DFT results

## α-lithium nitride, geometry optimized with r2SCAN
G₀W₀@r2SCAN results
calculated energy gap: 2.32 eV
experiment: band gap = 2.2 eV (300 K)

## calcium zinc oxysulfide [P6₃mc]
RPBE results
formation energy from the elements: -1.77 eV per atom

## cubic Laves phase LuAl₂ [Fd-3m]
revPBE+D3 results
formation energy from the elements: -0.50 eV per atom

## orthorhombic europium manganite
r2SCAN+U results
site-resolved spin magnetic moment of Eu: 6.23 μB
site-resolved spin magnetic moment of Mn: 3.27 μB

## ScNi [Pm-3m]
r2SCAN0 results
mean atomic volume: 15.5 Å³ per atom
experiment: volume = 15.94 Å³/atom (diffraction)

## KBaB₅O₉ [P2₁/c]
optB88-vdW results
mean atomic volume: 12.3 Å³ per atom
experiment: volume = 12.29 Å³/atom (296 K, diffraction)

## zinc telluride [F-43m]
DFT (PBE) results
P-wave velocity: 3.67 km s⁻¹
transverse sound velocity: 2.04 km s⁻¹
Debye characteristic temperature: 217 K
experiment: longitudinal speed of sound = 3.8 km/s (298 K), Debye temperature = 225.3 K (from elastic constants, ultrasonic elastic constants at low temperature)

## Nb2CAs MAX phase [P63/mmc]
B3LYP results
unit cell dimension a: 3.369 Å
length of lattice vector c: 11.930 Å
experiment: a = 3.31, c = 11.9 Å (MAX phase)

## B11 TiAu [P4/nmm]
PET-OMat (a learned potential that was trained on PBE), at its own relaxed structure and not DFT's results
mean atomic volume: 17.1 Å³ per atom
experiment: TiAu (Pm-3m): volume = 17.23 Å³/atom (diffraction)

## rutile NiF2 [P42/mnm]
r2SCANh results
K_0: 129 GPa
experiment: bulk modulus = 120.7 GPa (adiabatic)

## Pb2V2O5(SeO3)2 [P-1], on the r2SCAN structure
CAM-B3LYP results
calculated smallest direct gap: 6.73 eV

## sodium trititanate [P2₁/m]
PBE0 results
remark: the highest of several in any direction
longitudinal optical phonon frequency at the Γ point: 982 1/cm

## alpha-sodium metavanadate
MS2 results
formation energy from the elements: -2.36 eV per atom
experiment: formation enthalpy = -1147.7 kJ/mol (298 K)

## lanthanum copper oxytelluride [P4/nmm]
B3LYP results
mean atomic volume: 21.7 Å³ per atom

## orthorhombic zinc germanium nitride [Pna2₁]
DFT (r2SCAN) results
calculated energy gap: 2.30 eV
experiment: band gap = 3.4 eV (direct)

## α-bismuth triborate [C2]
rVV10 results
elastic tensor component C33: 121 GPa
elastic tensor component C44: 18.1 GPa
elastic tensor component C66: 69.3 GPa

## MgAl2O4 spinel [Fd-3m], on the r2SCAN structure
G₀W₀@PBE results
calculated smallest direct gap: 8.32 eV

## dicalcium germanide [Pnma]
DFT (PBE) results
mean atomic volume: 28.2 Å³ per atom
experiment: Ca2Ge (P63mc): volume = 31.39 Å³/atom (diffraction)

## Cd3As2 [I41/acd]
MS2 results
mean atomic volume: 25.2 Å³ per atom
experiment: volume = 25.36 Å³/atom (100 K, diffraction)

## potassium hexafluoroyttrate [P2₁/c]
r2SCAN+D4 results
remark: without LO-TO splitting
top zone-centre optical mode: 466 1/cm

## Cs2Hg3S4 [Ibam]
hybrid DFT (HSE06) results
calculated energy gap: 2.83 eV
experiment: optical gap = 2.8 eV (roughly, at an unstated temperature)

## NaV₂O₄ [C2/c]
optB86b-vdW results
calculated energy gap: 0.00 eV

## cubic SrTiO3 [Pm-3m]
revTPSS results
remark: without LO-TO splitting
top zone-centre optical mode: 533 1/cm
experiment: highest zone-centre phonon = 544 cm⁻¹ (cubic perovskite, single crystal, 300 K, infrared ellipsometry)

## CeRu4P12 [Im-3]
r2SCAN+D4 results
site-resolved spin magnetic moment of Ce: 0.68 μB

## GdN [Fm-3m]
DFT (r2SCAN) results
unit cell dimension a: 4.998 Å
experiment: a = 4.974 Å

## åkermanite (dicalcium magnesium disilicate)
PBE0 results
calculated smallest direct gap: 7.49 eV

## 1T-titanium diselenide [P-3m1]
PBE0 results
remark: without LO-TO splitting
top zone-centre optical mode: 325 1/cm

## Rb₂In₂(Te₄O₁₀)(TeO₃)₂ [P-1]
r2SCAN+rVV10 results
mean atomic volume: 17.2 Å³ per atom
experiment: volume = 17.27 Å³/atom (298 K, diffraction)

## chalcopyrite ZnSnP2 [I-42d]
r2SCAN+D3 results
high-frequency dielectric constant ε_∞: 10.5
experiment: electronic permittivity = 8.08 (chalcopyrite, 300 K)

## alpha-chromia
BLYP results
remark: the highest of several in any direction
longitudinal optical phonon frequency at the Γ point: 624 1/cm

## MnNb2O6 [Pbcn]
hybrid DFT (HSE06) results
mean atomic volume: 11.8 Å³ per atom
experiment: volume = 11.73 Å³/atom (diffraction)

## YGG (yttrium gallium garnet)
DFT-LDA results
elastic tensor component C33: 298 GPa
elastic tensor component C44: 92.8 GPa
elastic tensor component C66: 92.8 GPa
experiment: C44 = 95.5 GPa (garnet)